Simulation summary

Sr2OTe (space group P4/nmm)
functional: HSE
onset of strong absorption (10 per μm): 3.853 eV
reflectance at 589 nm: 15.00 %
refractive index at 589 nm: 2.264
extinction coefficient at 589 nm: 0.000
refractive index at 193 nm: 2.217
extinction coefficient at 193 nm: 1.762

Y5Ga3N8 (space group C222)
functional: GGA-PBEsol
volume: 12.7 Å³ per atom

PtN2O2 (space group R-3m)
functional: rev-vdW-DF2
volume: 13.7 Å³ per atom

C6H2B2Cl2Se4 (space group P-1), biaxially strained by -3% in the (001) plane, cell otherwise fixed
functional: rVV10
electron effective mass: 1.08 electron masses

Ni5Ag2Sn (space group I4/mmm), on the lattice of Ni5Cu2Sn
functional: v2-sregTM
density of states within about 0.2 eV of the Fermi level: 0.865 states/eV per atom

Sc5Ag4Cd (space group P4/mmm)
functional: r²SCAN
formation energy: -0.29 eV per atom

CsRb2Au3Sb2 (space group R-3m)
functional: WC
elastic constant C13: 14.49 GPa
elastic constant C33: 40.80 GPa
elastic constant C44: 10.96 GPa
Poisson's ratio (Hill average): 0.296
longitudinal speed of sound in a polycrystal: 2.114 km/s
transverse speed of sound in a polycrystal: 1.138 km/s

L10 CoPt (space group P4/mmm), +3% biaxial strain in the (001) plane
functional: DFT-LDA
density of states within about 0.2 eV of the Fermi level: 1.272 states/eV per atom
mean Fermi velocity: 3.621 10⁵ m/s
spin polarisation near the Fermi level: -57.82 %
largest spin moment on one atom: 1.775 μB
magnetocrystalline anisotropy (positive for an easy axis): 0.546 meV/atom
magnetocrystalline anisotropy per volume (positive for an easy axis): 6.785 MJ/m³
experiment: CoPt (P4/mmm): ordered moment = 1.7 μB (for Co, on a powder); unstrained CoPt (P4/mmm): magnetic anisotropy constant = 4.9 MJ/m³